formula & space group & case & functional & result & experimental value \\
\hline
Ag2PdTaSe4 & I-42m & - & DFT-PBE & atomic volume 26 A^3/atom & - \\
Cd2CoRuO6 & R3 & - & a learned potential, on a structure that the potential relaxed and DFT didn't & equilibrium volume V0 from ML force field relaxation only (no DFT relaxation) 11.39 A^3/atom; MLIP formation energy (MLIP-relaxed structure, no DFT relaxation) -1.147 eV atom⁻¹; ML-potential decomposition energy (negative if stable, structure relaxed by the potential and not by DFT) 48 meV/atom & - \\
LuNiAs & P63/mmc & no spin & DFT (r2SCAN) & E_form -1.1 eV atom⁻¹ & - \\
BeP2N4 & I-42d & - & DFT-PBE & shear modulus 168.4 GPa; modulus of elasticity in tension 409 GPa & - \\
Cs2BaBr4 & I-42d & - & a learned potential, Reuss's bound at 300 K, on a structure that the potential relaxed and DFT didn't & MLIP-predicted bulk modulus (Reuss average) at 300 K 17.5 GPa & - \\
Ra2AcBiO6 & C2/m & - & r2SCANh & atomic volume 18 A^3/atom & - \\
Rb2TlIn2 & I4/mmm & - & r2SCAN+rVV10 & shear modulus 13.3 GPa; modulus of elasticity in tension 32.9 GPa & - \\
Li2MgPb & Fm-3m & - & r2SCAN+rVV10 & magnetic moment per atom 0.0 μB per atom & - \\
KYPb & F-43m & - & hybrid DFT (HSE06) & atomic volume 39 A^3/atom & - \\
NaFe3O5 & C2/m & - & DFT (r2SCAN) & E_form -1.7 eV atom⁻¹ & - \\
CsAgH2 & P4/mmm & - & DFT (r2SCAN) & atomic volume 24 A^3/atom & - \\
BeGeN2 & Pca21 & - & DFT (r2SCAN) & magnetic moment per atom 0.0 μB per atom & - \\
Ge3N4 (trigermanium tetranitride) & Cmmm & - & DFT (r2SCAN) & atomic volume 10 A^3/atom & - \\
AgAsS2 & Pc & - & DFT-PBE & E_form -0.1 eV atom⁻¹ & - \\
NdSn4Sb4 & P3m1 & - & DFT-PBEsol & atomic volume 30 A^3/atom & - \\
Mn2PN3 & P1 & - & r2SCAN+rVV10 & atomic volume 11 A^3/atom & - \\
Cs2AgCuBr6 & Cmmm & - & HSEsol & magnetic moment per atom 0.0 μB per atom & - \\
CuMnSeBr & P4/nmm & - & DFT-PBE & calculated density 4.34 g/cm^3; cohesive energy Ec 3.24 eV atom⁻¹ & - \\
LiSc6Mg & P-6m2 & - & DFT-PBE & atomic volume 24 A^3/atom & - \\
cubic Sr2CrSbO6 & - & - & r2SCAN+U & largest local moment 2.41 Bohr magnetons; saturation magnetization 0.00 T; FM stabilisation energy against the most favourable competing order -6 meV per magnetic atom & Sr2CrSbO6 (P-1): ordered moment = 2.368 μB (for Cr, 2 K, neutron powder diffraction) \\
Cs3AlF6 (caesium hexafluoroaluminate) & R-3 & - & DFT (r2SCAN) & calculated density 4.51 g/cm^3; cohesive energy Ec 4.50 eV atom⁻¹ & - \\
Hf3TeSe2S3 & Cm & - & r2SCAN+rVV10 & E_form -1.6 eV atom⁻¹ & - \\
BeMnCl4 & I-4 & - & r2SCAN+U & calculated density 2.28 g/cm^3; E_compound − E_competing phases 42 meV/atom & - \\
Li4ZnF6 & C2 & compare: mixture & PBE against the same mixture & PBE decomposition energy Ed (compound minus competing-phase mixture) 16 meV/atom & - \\